| Compound | Symmetry | System | Functional | Remark | Result | measured |
|---|---|---|---|---|---|---|
| Al4 Cu1 Ir1 | P4/mmm | - | r2SCAN meta-GGA | - | formation energy -0.4 eV/atom | - |
| Ir1 O6 Sr2 V1 | I4/m | +1% biaxial strain in the (110) plane | PET-OMAD-S+D3(BJ) (machine-learned potential) | - | volume per atom 11 Å3/atom | - |
| Y2Sc5GaN8 | P4/mmm | - | B3LYP | - | calculated direct band gap 1.620 eV | - |
| ordered PbZr0.5Ti0.5O3 | Pmm2 | -1.2% biaxial strain in the (010) plane | DFT (PBE) | doubtful | hole eff. mass (directional harmonic avg.) 0.575 m0 | - |
| Cs2 F6 Ge1 | Fm-3m | - | DFT (PBE) | - | volume per atom 21 Å3/atom | volume 20.18 Å³/atom (diffraction) |
| ordered Si0.25Ge0.75 | P-4m2 | +1.2% biaxial strain in the (001) plane | DFT-LDA | - | min. optical phonon freq. at Γ (imag. as negative) 89.93 cm⁻¹ | - |
| Zr3NbN4 | I4/mmm | - | r2SCAN meta-GGA | - | density 7.476 g cm⁻³; average nearest-neighbor distance 2.265 Å; cell parameter a 4.533 Å; length of lattice vector c 18.27 Å | - |
| ZnCdSb2O7 | Imma | - | MACE-MPA-0 (machine-learned potential) | - | formation energy -1.5 eV/atom | - |
| 2H delafossite AgCoO2 | - | - | DFT-LDA | - | volume per atom 10 Å3/atom | - |
| rocksalt PbTe | Fm-3m | -1.5% biaxial strain in the (110) plane | GFN1-xTB (tight binding) | - | strain energy per atom 8.094 meV/atom; average of the two in-plane principal stresses (tension taken as positive) -2.849 GPa | - |
| Al1 In2 O6 Sc1 | P-6m2 | - | r2SCAN+rVV10 | - | min. optical phonon freq. at Γ (imag. as negative) 85.57 cm⁻¹ | - |
| C1 Fe2 Nb4 | Fd-3m | - | DFT (PBE) | - | volume per atom 15 Å3/atom | - |
| H4 Mg3 O5 | P-3m1 | +2.4% uniaxial strain along [1-100] | PBE+D3(BJ) | - | cell parameter a 3.141 Å; length of lattice vector c 11.86 Å; density 2.614 g cm⁻³; average nearest-neighbor distance 1.344 Å; d_min(O–first shell) 0.969 Å; maximum distance from O to its first-shell neighbors 2.213 Å | - |
| ordered MnPS1.5Se1.5 | Cm | - | rSCAN | doubtful: it includes the strain energy of another functional's geometry | formation energy -0.6 eV/atom | - |
| ordered InTe0.25Se0.5S0.25 | R3m | - | PBE+D3(BJ) | - | formation energy -0.4 eV/atom | - |
| Cd1 Li2 Mn3 O8 | R-3m | - | r2SCAN meta-GGA | - | magnetization M 0.6 μB per atom | - |
| SrAl2Si2 | P-3m1 | at 1 GPa | r2SCAN meta-GGA | - | cell parameter a 4.170 Å; length of lattice vector c 7.395 Å; density 2.949 g cm⁻³; average nearest-neighbor distance 2.645 Å; d_min(Si–first shell) 2.516 Å; maximum distance from Si to its first-shell neighbors 2.567 Å | SrAl2Si2 (trigonal CaAl2Si2-type, P-3m1) at ambient pressure: a = 4.19, c = 7.429 Å (powder XRD) |
| Li1 Na5 S6 | Amm2 | -2.25% biaxial strain in the (001) plane, other dimensions held | PET-OMat-S (machine-learned potential) | - | strain energy per atom 4.481 meV/atom; average of the two in-plane principal stresses (tension taken as positive) -1.553 GPa | - |
| ordered CuIn0.5Ga0.5O2 | Pmma | +4.5% uniaxial strain along [001] | HSE06 hybrid DFT | - | calculated energy gap 1.6 eV | - |
| CdHg2Se2Te | Imm2 | - | DFT (PBEsol) | - | formation energy -0.2 eV/atom | - |
| In1 O4 Sc1 Zn1 | R3m | - | DFT-LDA | - | calculated direct band gap 1.905 eV | - |
| NiAs-type MnSb | - | - | DFT (PBEsol) | - | volume per atom 19 Å3/atom | volume 21.26 Å³/atom (diffraction) |
| Nb2 O5 | Pmmn | - | HSE06@PBE | - | calculated direct band gap 4.830 eV | Nb2 O5 (orthorhombic T-phase, Pbam): band gap 3.42 eV (powder, UV-vis spectroscopy) |
| B1 Ta2 | P-3m1 | on the lattice of Ta2C | DFT (PBEsol) | - | average nearest-neighbor distance 2.212 Å; avg. NN distance at the B site (6 neighbors) 2.212 Å | - |